Simulation summary

optB88-vdW predicts that W₂NbMoGe₂Si₆ (space group Pm, monoclinic) has a volume per atom of 14.6 Å³ per atom.
PET-OMat-S (machine-learned potential) predicts that Cu₅Zn (space group P-3m1, trigonal) has a volume per atom of 12.2 Å³ per atom.
DFT-PBE predicts that Cs₂PbCdBr₅Cl (space group P4/mmm, tetragonal) has a volume per atom of 38.4 Å³ per atom.
DFT (LDA) predicts that Ga4Se3S (space group Cm) has a volume per atom of 22.8 Å³ per atom.
GFN1-xTB (tight binding) gives diamond-cubic Ge a volume per atom of 24.4 Å³ per atom. In experiments on it, the volume is 22.64 Å³/atom (298 K, diffraction).
SevenNet-0 (machine-learned potential) predicts that ScInSi₂O₇ (space group C2, monoclinic) has a volume per atom of 12.1 Å³ per atom.
DFT-PBEsol predicts that MgCdSSe (space group R3m, rhombohedral) has a volume per atom of 25.3 Å³ per atom.
SevenNet-l3i5 (machine-learned potential) predicts that Ga₄AlP₄As (space group R3m, rhombohedral) has a volume per atom of 21.3 Å³ per atom.
PET-OMAD-S (machine-learned potential) gives LaB₆ (space group Pm-3m, cubic) a volume per atom of 10.3 Å³ per atom. Experimentally, it has a volume of 10.26 Å³/atom (diffraction).
DFT (r2SCAN) predicts that TiWO5 (space group Pmn21) has a volume per atom of 13.2 Å³ per atom.
DFT (LDA) predicts that Sc₃Al₂N₅ (space group Immm, orthorhombic) has a volume per atom of 9.9 Å³ per atom.
PBE+D4 gives BAlN₂ (space group P3m1, trigonal) a volume per atom of 8.3 Å³ per atom.
DFT (r2SCAN) gives TaNbC₂ (space group Pm, monoclinic) a volume per atom of 12.1 Å³ per atom.
GFN1-xTB (tight binding) gives Al₃GaP₃As (space group Amm2, orthorhombic) a volume per atom of 21.7 Å³ per atom.
EAM (force field) predicts that FeCo (space group P-6m2) has a volume per atom of 11.3 Å³ per atom. Measurements on FeCo (Pm-3m) find a volume of 11.66 Å³/atom (diffraction).
DFT-PBE gives LaMn2Si2 (space group I4/mmm) a volume per atom of 17.1 Å³ per atom. When LaMn2Si2 (I4/mmm) is measured, the volume is 17.96 Å³/atom (diffraction).
PET-OMat-S (machine-learned potential) predicts that InScS₃ (space group P6₃/mmc, hexagonal) has a volume per atom of 23.6 Å³ per atom.
PET-OMat-S (machine-learned potential) gives Fe₄Ni (space group Fmmm, orthorhombic) a volume per atom of 11.4 Å³ per atom.
MACE-MPA-0 (machine-learned potential) predicts that HfZrNbN₃ (space group I4mm, tetragonal) has a volume per atom of 11.7 Å³ per atom.
DFT (LDA) predicts that GaTe (space group R3m, rhombohedral) has a volume per atom of 28.6 Å³ per atom. When GaTe (C2/m) is measured, the volume is 29.94 Å³/atom (diffraction).
DFT-PBEsol predicts that Li₂Au₅ (space group C2/m, monoclinic) has a volume per atom of 16.2 Å³ per atom.
r2SCAN+D3(BJ) predicts that Hf₂ZrTiS₈ (space group P2/m, monoclinic) has a volume per atom of 21.7 Å³ per atom.
DFT (LDA) gives Sn₃PbSeS₃ (space group P4/mmm, tetragonal) a volume per atom of 24.1 Å³ per atom.
DFT-PBEsol predicts that Ga₃Al₃Sb₂P₄ (space group Cm, monoclinic) has a volume per atom of 22.8 Å³ per atom.
DFT-PBE predicts that NiAl (space group P2₁3, cubic) has a volume per atom of 12.4 Å³ per atom. Experiment gives NiAl (Pm-3m) a volume of 11.96 Å³/atom (diffraction).
DFT-PBE gives VW2SiGe5 (space group Cm) a volume per atom of 15.1 Å³ per atom.
DFT (r2SCAN) gives Al₁₂P₉Sb₂As (space group Cm, monoclinic) a volume per atom of 22.0 Å³ per atom.
rVV10 gives BAs (space group P6₃/mmc, hexagonal) a volume per atom of 19.0 Å³ per atom. When BAs (F-43m) is measured, the volume is 13.63 Å³/atom (diffraction).
revPBE+D3(BJ) predicts that CdCl₂ (space group R-3m, rhombohedral) has a volume per atom of 24.6 Å³ per atom. Experimentally, CdCl2 (R-3m) has a volume of 24.94 Å³/atom (diffraction).
MACE-MPA-0 (machine-learned potential) predicts that CuFe2O4 (space group Fd-3m) has a volume per atom of 11.2 Å³ per atom.
DFT-PBEsol predicts that BaFe₂PAs (space group I4mm, tetragonal) has a volume per atom of 18.0 Å³ per atom.
MACE-MPA-0 (machine-learned potential) predicts that Si₅C₂Ge₃ (space group I-4m2, tetragonal) (remark: doubtful: it relaxed to a cell whose proportions differ from the given one's by over 8%) has a volume per atom of 16.3 Å³ per atom.